Task: estimate the SevenNet-l3i5 (machine-learned potential) result for tetragonal GdRuPdSi2 (I-4m2).
Answer: enthalpy of formation -0.88 eV atom⁻¹

Q: What does PBEsol give for orthorhombic CoAgCu3 (Imm2)?
A: The enthalpy of formation is 0.21 eV atom⁻¹.

Q: What does PBEsol give for Hf2TiN3 (C2/m)?
A: The atomic volume is 10.8 Å^3/atom.

Task: estimate the r²SCAN result for monoclinic LaYNb2O8 (C2).
Answer: transverse acoustic velocity vT in polycrystalline form 3.051 km s⁻¹ and θD from the mean sound velocity 431.4 K

Task: estimate the HSE06 result for monoclinic palladium diarsenide (C2/c).
Answer: calculated band gap 1.00 eV

Q: What does SevenNet-l3i5 (machine-learned potential) give for orthorhombic HfTiSi2(100) surface (Pmn21) (3.7-Å-thick slab)?
A: The γ_surf is 1.98 J/m^2.

Q: What does PBEsol give for C on the N site (CN) (site 1 of 3) in hexagonal HfZr5N6 (P-6m2) (16.7% C substitution)?
A: The DOS near EF (about ±0.4 eV) is 0.261 states/eV per atom.

Q: What does LDA give for rhombohedral LaBiScAlO6 (R3)?
A: The enthalpy of formation is -3.23 eV atom⁻¹.

Q: What does SevenNet-0+D3(BJ) (machine-learned potential) give for orthorhombic In2SiGeO7 (Imma)?
A: The θD from the mean sound velocity is 544.7 K.

Task: estimate the PBEsol result for zinc-blende GaBi (F-43m).
Answer: atomic volume 31.7 Å^3/atom

Task: estimate the HSE06@PBE result for wurtzite aluminum nitride(10-10) surface (10.8-Å-thick slab).
Answer: calculated band gap 3.94 eV
In experiments on bulk AlN (P63mc), the band gap is 6.1 eV (direct).

Q: What does PBE+D3(BJ) give for a freestanding sheet of rhombohedral WSTe (R3m) (2-layer)?
A: The energy of cleavage is 0.79 J/m^2.

Q: What does HSE06@PBE give for the (11-20) surface of AlBN2 (R3m) (5.7 Å film)?
A: The calculated minimum direct band gap is 4.149 eV.

Task: estimate the AM05 result for a neutral vacancy on the C sublattice (VC) (site 2 of 2) in monoclinic Si5C4Ge (Cm) (30-site supercell).
Answer: DOS near EF (about ±0.4 eV) 0.120 states/eV per atom

Q: What does SCAN give for orthorhombic PbTa3C2Ge2 (Cmm2) (remark: doubtful: it includes the strain energy of another functional's geometry)?
A: The enthalpy of formation is 0.50 eV atom⁻¹.

Q: What does PBE give for rhombohedral Hg4ZnSe5(11-20) surface (R3m) (4.3-Å-thick slab) (remark: doubtful: it includes the strain energy of another functional's geometry)?
A: The γ_surf is 0.08 J/m^2.

Task: estimate the LDA result for monoclinic Ge2SiN4(010) surface (P21/m) (6.1-Å-thick slab).
Answer: ionisation energy 6.29 eV

Q: What does PET-MAD-S 1.6+D3(BJ) (machine-learned potential) give for a freestanding sheet of 4H-tin(IV) selenide (P63mc) (thickness 1 layer)?
A: The energy of cleavage is 0.30 J/m^2.

Q: What does rev-vdW-DF2 give for a freestanding sheet of monoclinic NbWSe4 (Cm) (thickness 1 layer)?
A: The DOS near EF (about ±0.2 eV) is 0.600 states/eV per atom.

Q: What does PW91+U give for a neutral H interstitial defect (H_{i}) in monoclinic SnTi2O6 (C2) (36-site supercell)?
A: The net magnetic moment of the simulation cell (spin only) is 0.999 μB and the maximum site-projected spin moment is 0.350 μB.

Q: What does PBE give for M'-yttrium tantalate(010) surface (5.5-Å-thick slab)?
A: The calculated minimum direct band gap is 4.731 eV.
Experimentally, bulk YTaO4 (C2/c) has a band gap of 5.0 eV (transmittance).

Q: What does PBE give for trigonal CdZn3O4(11-20) surface (P3m1) (8.4-Å-thick slab)?
A: The mean nearest-neighbour distance is 1.976 Å, the geometric slab thickness excluding atomic radii is 7.379 Å and the minimum interatomic distance is 1.875 Å.

Q: What does PBEsol give for a film, in (001) orientation, of protactinium dicarbide (ca. 9 Å thick)?
A: The calculated band gap is 0.00 eV.

Q: What does HSE06@PBE give for tetragonal Cd2MgSe3(100) surface (I-4m2) (8.6-Å-thick slab)?
A: The calculated minimum direct band gap is 2.568 eV.